According to r²SCAN, PdZn (Pmmn, No. 59) has a bulk modulus K of 140 GPa.
At the Stillinger-Weber (force field) level, HgCd₄SSe₄ (R3m, No. 160) shows a bulk modulus K of 55 GPa.
According to HSE, K₂In (P6/mmm, No. 191) has a bulk modulus K of 8 GPa.
According to PET-MAD-S 1.6 (machine-learned potential), Rh₄Zn₃P (I4/mmm, No. 139) has a bulk modulus K of 185 GPa.
At the SevenNet-l3i5 (machine-learned potential) level, CaRhCl₆ (R3̄, No. 148) shows a bulk modulus K of 17 GPa.
According to r²SCAN, Ti₃Sn (Pm3̄m, No. 221) (using the Sc₃Sn cell parameters) has a bulk modulus K of 27 GPa.
Measurements on ZrGeO4 (I41/a) find a bulk modulus of 238 GPa (high-pressure angle-dispersive powder X-ray diffraction). According to LDA, ZrGeO4 (Cmmm) has a bulk modulus K of 239 GPa.
At the GGA-PBEsol level, RuIrCu2Al2 (Fmm2) shows a bulk modulus K of 195 GPa.
According to GGA-PBEsol, SrHOI (C2/m, No. 12) has a bulk modulus K of 25 GPa.
According to BLYP, MnAg₃ (Pm3̄m, No. 221) (remark: not the ground state) has a bulk modulus K of 80 GPa.
At the PET-OMat-S (machine-learned potential) level, MgZrCoIn (P4₂22, No. 93) shows a bulk modulus K of 82 GPa.
According to SevenNet-0 (machine-learned potential), SrCu₂F₆ (C2/m, No. 12) has a bulk modulus K of 41 GPa.
According to PET-OMAD-S (machine-learned potential), MgScPt₄Ga₂ (Amm2, No. 38) has a bulk modulus K of 135 GPa.
According to GGA-PBEsol, Ba5Bi2OSe (P4/mmm) has a bulk modulus K of 36 GPa.
According to PET-OMat-S+D3(BJ) (machine-learned potential), Cd₅BeS₅Se (Cm, No. 8) has a bulk modulus K of 60 GPa.
According to MACE-MPA-0 (machine-learned potential), HfCoPdIn (P4̄3m, No. 215) has a bulk modulus K of 138 GPa.